First-principles data

At the r²SCAN level, the (104) surface of MnFe3Al4 (P4/mmm) shows a surface energy of 1.60 J/m².
According to r²SCAN, Y4Si3 (I-43d) has a density of 4.30 g/cm³, an energy above competing phases of 6 meV/atom, a cohesive energy of 5.18 eV/atom and a states at Fermi level of 0.07 per eV per atom.
At the r²SCAN level, LiCaAl3N4 (I4_1/a) shows a bulk modulus of 133 GPa.
According to Boltzmann equation in r²SCAN+rVV10, CdBeSe2 (I-42d) (temperature: 300) has a mean lattice thermal conductivity at 300 K by the Boltzmann equation in r2SCAN of 7.32 W/(m K), a lattice thermal conductivity in its worst direction at 300 K by the Boltzmann equation in r2SCAN of 6.32 W/(m K), a ratio of the best direction's lattice thermal conductivity to the worst's at 300 K by the Boltzmann equation in r2SCAN of 1.24, a mean width of the phonons, as a share of their frequency, at 300 K by the Boltzmann equation in r2SCAN of 0.88 % and a share of the lattice thermal conductivity that is tunnelling between modes at 300 K by the Boltzmann equation in r2SCAN of 1.56 %.
According to r²SCAN+rVV10, half-Heusler LiMgBi has a formation energy of -0.53 eV per atom.
According to Boltzmann equation in r²SCAN, Ba2InTaO6 (Fm-3m) has a share of the lattice thermal conductivity that is tunnelling between modes at 300 K by the Boltzmann equation in r2SCAN of 5.75 %, a ratio of the best direction's lattice thermal conductivity to the worst's at 300 K by the Boltzmann equation in r2SCAN of 1.00, a lattice thermal conductivity in its worst direction at 300 K by the Boltzmann equation in r2SCAN of 6.65 W/(m K), a mean width of the phonons, as a share of their frequency, in r2SCAN at 300 K of 2.1 % and a mean lattice thermal conductivity at 300 K by the Boltzmann equation in r2SCAN of 6.65 W/(m K).
According to r²SCAN, NaNi4H7 (I4/mmm) has a density of 5.12 g/cm³, an energy above competing phases of 17 meV/atom, a cohesive energy of 3.09 eV/atom and a states at Fermi level of 0.31 per eV per atom.
Measurements on YPtSb (F-43m) find a volume of 23.05 Å³/atom (diffraction). According to r²SCANh, YPtSb (F-43m) has a volume of 23.6 Å³ per atom.
At the strained cells' stresses (r²SCAN+rVV10) level, Ga4SnSb2Te (I-42m) shows a longitudinal modulus, as AMSET was given it of 92 GPa.
According to r²SCAN, the (103) facet of ScTi2N3 (Immm) has a work function of 2.47 eV.
According to r²SCAN+rVV10, the (221) facet of HfZn (Pm-3m) has a surface energy of 2.34 J/m².
At the Boltzmann equation in r²SCAN level, ZnBe2Te3 (Cc) shows a share of the lattice thermal conductivity that is tunnelling between modes in r2SCAN at 300 K of 0.59 %, a ratio of the best direction's lattice thermal conductivity to the worst's at 300 K by the Boltzmann equation in r2SCAN of 1.16, a lattice thermal conductivity in its worst direction at 300 K by the Boltzmann equation in r2SCAN of 16.04 W/(m K), a mean width of the phonons, as a share of their frequency, in r2SCAN at 300 K of 0.5 % and a mean lattice thermal conductivity at 300 K by the Boltzmann equation in r2SCAN of 17.45 W/(m K).
At the r²SCAN, with independent particles level, Ag3Au2 (P-1) shows a film's extinction coefficient k at 193 nm of 1.19 and a film's refractive index n at 193 nm of 1.23.
According to AMSET without the carriers' screening of phonons (r²SCAN's bands fitted to HSE06's, with spin-orbit coupling), Cu2ZnGeSe2S2 (Pmn2_1) has a share of polar phonons in the pure crystal's scattering of electrons at 600 K of 93 %, a ratio of the best axis's peak power factor with electrons at 600 K by AMSET to the worst axis's at that doping of 2.1, a peak power factor with electrons at 600 K by AMSET along the best axis of 8.9 μW/(cm K²), a conductivity with 10¹⁹ electrons per cm³ at 600 K by AMSET of 200 S/cm and a mobility with 10¹⁹ electrons per cm³ at 600 K by AMSET of 125 cm²/(V s).
According to r²SCAN, InAlTe3 (Cc) has a theoretical band gap of 1.20 eV.
According to Boltzmann equation in r²SCAN, Ag2CdGeTe4 (I-4) has a share of the lattice thermal conductivity that is tunnelling between modes at 300 K by the Boltzmann equation in r2SCAN of 8.19 %, a ratio of the lattice thermal conductivity in r2SCAN at 300 K in the best direction to that in the worst of 1.01, a lattice thermal conductivity in r2SCAN at 300 K in the worst direction of 1.07 W/(m K), a mean width of the phonons, as a share of their frequency, in r2SCAN at 300 K of 5.0 % and a mean lattice thermal conductivity at 300 K by the Boltzmann equation in r2SCAN of 1.08 W/(m K).
According to r²SCAN, Sc6AsS3 (C2/m) has a volume of 20.5 Å³ per atom.
According to r²SCAN, the (001) surface of AgGa5Se8 (P-42m) has a surface energy of 0.25 J/m².
According to r²SCAN, Sc2Os5B4 (Pbam) has a density of 13.90 g/cm³, an energy above competing phases of 11 meV/atom, a cohesive energy of 7.20 eV/atom and a states at Fermi level of 0.15 per eV per atom.
According to r²SCANh, LiZnBO3 (Cc) has a static dielectric constant of 8.0.
According to an optimally tuned hybrid (PBE-based), ordered In0.75Ga0.25P (P-43m) has a tuned share of exact exchange at short range of 21.8 % and a spread of the Wannier function that it's tuned on of 3.61 Å².
At the r²SCAN+rVV10 level, InSbF6 (R-3) shows a largest acousto-optic figure of merit for longitudinal sound of 39.79 10⁻¹⁵ s³/kg, a largest Brillouin figure n⁷p²/ρv of 437.2 10⁻⁹ m² s/kg, a change of the mean refractive index with pressure of 31.77 10⁻³ per GPa and a largest stress-optic coefficient of 19.1 per TPa.
According to r²SCAN, TaNb (Pm-3m) has a theoretical band gap of 0.00 eV.
At the Boltzmann equation in r²SCAN level, alpha-ZnP2O6 shows a share of the lattice thermal conductivity that is tunnelling between modes at 300 K by the Boltzmann equation in r2SCAN of 9.34 %, a ratio of the best direction's lattice thermal conductivity to the worst's at 300 K by the Boltzmann equation in r2SCAN of 3.24, a lattice thermal conductivity in its worst direction at 300 K by the Boltzmann equation in r2SCAN of 2.40 W/(m K), a mean width of the phonons, as a share of their frequency, at 300 K by the Boltzmann equation in r2SCAN of 2.37 % and a mean lattice thermal conductivity in r2SCAN at 300 K of 4.2 W/(m K).